DFT results

In experiments on NaYbS2 (R-3m), a = 3.901, c = 19.736 Å (diffraction). According to DFT (PBEsol), NaYbS2 (R-3m) has a lattice constant a of 3.892 Å and a lattice constant c of 19.649 Å.
According to r²SCAN+rVV10, spinel zinc iron oxide has a cohesive energy of 4.96 eV per atom.
According to HSE06 hybrid DFT, MnB4 (P21/c) has a spin moment of Mn of 0.88 μB.
Experimentally, MnCo2Ge (Fm-3m) has a saturation moment per atom of 1.25 μB (polycrystal, 4.2 K, magnetisation at 70 kOe). According to RPBE, full-Heusler MnCo2Ge has a net moment of 1.25 μB per atom.
In the lab, AlH3 (R-3c) shows a = 4.449, c = 11.804 Å (powder). At the HSEsol level, α-aluminum trihydride shows a lattice constant a of 4.341 Å and a lattice constant c of 11.702 Å.
In the lab, Au2Sc (I4/mmm) shows a formation enthalpy of -0.8644 eV/atom (high-temperature direct synthesis calorimetry). At the optB86b-vdW level, Au2Sc (I4/mmm) shows an energy of formation of -0.86 eV per atom.
At the SCAN level, Ru2USi2 (I4/mmm) shows an energy of formation of -0.71 eV per atom.
Measurements on Ni (Fm-3m) find a shear modulus of 75.8 GPa (293 K), a Young's modulus of 200 GPa (fcc, 298 K), a Poisson's ratio of 0.32 (fcc, polycrystal), a C11 of 250.8 GPa (single crystal, 298 K) and a C12 of 150.8 GPa (0 K). According to revPBE+D3, Ni (Fm-3m) has an isotropic shear modulus of 114 GPa, an isotropic Young's modulus of 292 GPa, an isotropic Poisson's ratio of 0.283, an elastic constant C11 of 316 GPa, an elastic constant C12 of 179 GPa and an elastic constant C13 of 179 GPa.
Experiment gives GeS (Pnma) a = 10.44, b = 3.65, c = 4.3 Å (diffraction, on the paper's own axes). According to DFT (PBEsol), alpha-germanium(II) sulfide has a lattice constant a of 10.289 Å, a lattice constant b of 3.660 Å and a lattice constant c of 4.167 Å.
According to revPBE+D3, TbScO3 (terbium scandate) (Pnma) has an energy of formation of -3.55 eV per atom.
According to rVV10, Mn2BaSb2 (I4/mmm) (remark: in its own antiferromagnetic order) has a net moment of 0.00 μB per atom.
In experiments on Ba3MgTa2O9 (P-3m1), a = 5.782, c = 7.067 Å (trigonal). At the optB88-vdW level, Ba3MgTa2O9 (P-3m1) shows a lattice constant a of 5.799 Å and a lattice constant c of 7.126 Å.
According to r²SCANh, HgSb4S8 (C2/c) has a computed least direct gap of 2.49 eV.
In the lab, ZnCs2Ge3Se8 (P212121) shows a band gap of 2.31 eV (orthorhombic). At the B3LYP level, ZnCs2Ge3Se8 (P212121) (remark: it relaxed far from the starting structure) shows a computed band gap of 2.73 eV.
Measurements on Mg3(BO3)2 (Pnnm) find a refractive index of 1.6748 (at 589 nm, greatest principal value, 298 K). At the RPBE level, Mg3(BO3)2 (trimagnesium diborate) (Pnnm) (remark: of the electrons alone, at long wavelengths) shows a refractive index of 1.69 and a birefringence of 0.0268.
According to r2SCAN meta-GGA, Tl2Hg3Se4 (C2/c) has a lattice constant a of 12.271 Å, a lattice constant b of 6.979 Å, a lattice constant c of 13.636 Å and a cell angle β of 115.59 degrees.
At the optB88-vdW level, C14 Laves phase Fe2Ta shows a volume of 12.7 Å³ per atom.
According to r²SCANh, EuVO4 (europium(III) vanadate) (I41/amd) has a computed band gap of 2.28 eV.
At the SCAN level, CsSCN (caesium thiocyanate) (Pnma) shows an elastic constant C33 of 29.8 GPa, an elastic constant C44 of 2.4 GPa and an elastic constant C66 of 3.2 GPa.
According to PBE+D3, skutterudite Ru4CeSb12 has an energy of formation of -0.35 eV per atom.
Experiment gives CsDyCdSe3 (Cmcm) a = 4.242, b = 15.827, c = 11.083 Å (153 K, diffraction, on the paper's own axes). According to HSEsol, CsDyCdSe3 (Cmcm) has a lattice constant a of 4.221 Å, a lattice constant b of 15.893 Å and a lattice constant c of 10.990 Å.
In the lab, SmNaP2S6 (P21/c) shows a volume of 21.80 Å³/atom (diffraction). At the revPBE+D3 level, SmNaP2S6 (P21/c) shows a volume of 20.6 Å³ per atom.
In the lab, Tl3PS4 (Pnma) shows a = 8.733, b = 10.849, c = 8.959 Å (diffraction, on the paper's own axes). According to B3LYP, Tl3PS4 (thallium tetrathiophosphate) (Pnma) (remark: it relaxed far from the starting structure) has a lattice constant a of 9.488 Å, a lattice constant b of 11.638 Å and a lattice constant c of 9.452 Å.
When LuFe2O4 (R-3m) is measured, a = 3.441, c = 25.28 Å (diffraction). At the DFT (PBE) level, LuFe2O4 (R-3m) shows a lattice constant a of 3.429 Å and a lattice constant c of 25.319 Å.